Calculations on VCoSr2O6 in P4/mmm, No. 123 with DFT-PBEsol yield a D(E) averaged from about 0.2 eV below to about 0.2 eV above E_F of 0.414 states/eV per atom, a spin polarization ratio near the Fermi energy of -57.93 % and a largest atomic spin magnetic moment of 1.586 μB. Calculations on HfVCSi in R3m with r²SCAN+D3(BJ) yield a D(E) averaged from about 0.2 eV below to about 0.2 eV above E_F of 0.493 states/eV per atom, an average electron speed at the Fermi level of 3.676 10⁵ m/s, a spin polarization ratio near the Fermi energy of 8.63 % and a largest atomic spin magnetic moment of 0.682 μB. Calculations on an ultrathin sheet of GeBi2S4 (at the lattice parameters of GeBi2Se4) with DFT-PBEsol yield a D(E) averaged from about 0.2 eV below to about 0.2 eV above E_F of 0.244 states/eV per atom. Calculations on BaMnSb2 in I4/mmm (+5.4% shear strain between [110] and [001]) with DFT-PBE (remark: not the ground state) yield a total magnetic moment per atom of 1.01 μB/atom. Calculations on an ultrathin sheet of HfSeO with DFT-PBE (remark: doubtful) yield an ionization potential (IP) of 3.71 eV. With PET-OMat-S+D3(BJ) (machine-learned potential), we obtain for GaIn2PAs2 in I-4m2, No. 119 a lowest zone-centre optic mode frequency (negative when imaginary) of 52.69 cm-1. With PET-MAD-S 1.6+D3(BJ) (machine-learned potential), we obtain for tetragonal HfSrO3 in I4/mcm, No. 140 (biaxial ε_∥ = -1.6%, (001) plane) a volume of 13.2 Å3/atom. With PBE+SOC, we obtain for SnIn5 in R32, No. 155 (+2% biaxial strain in (0001), no Poisson relaxation) (remark: doubtful) an E_strain of 4.816 meV atom⁻¹. Experimentally, AlN (P63mc) has a volume of 10.43 Å³/atom (diffraction). Calculations on B1 AlN with SCAN yield a volume of 8.2 Å3/atom. With TPSS, we obtain for Mo3W2Al in Pm, No. 6 (biaxial ε_∥ = +2%, (100) plane) a D(E) averaged from about 0.2 eV below to about 0.2 eV above E_F of 0.576 states/eV per atom. Calculations on LaSi in Cmcm, No. 63 with DFT-PBEsol yield a lowest zone-centre optic mode frequency (negative when imaginary) of 110.2 cm-1. Calculations on LaLiBr4 in R-3m, No. 166 with PET-MAD-S 1.6+D3(BJ) (machine-learned potential) yield a heat of formation of -1.91 eV atom⁻¹. Calculations on NaThCuS3 in Cmcm with DFT-PBEsol (remark: without LO-TO splitting) yield a maximum zone-center phonon frequency (no LO-TO splitting) of 318 cm-1. Calculations on ZrCr2CN2 in I4mm, No. 107 (biaxial ε_∥ = -1.2%, (001) plane) with DFT-r2SCAN yield a total magnetic moment per atom of 0.87 μB/atom. With DFT-PBE, we obtain for Ca2SiCO6 in R32, No. 155 a volume of 13.6 Å3/atom. With DFT-PBE, we obtain for CuPt-ordered Ga0.5Al0.5As a hole effective mass (harmonic mean over directions) of 0.142 mₑ.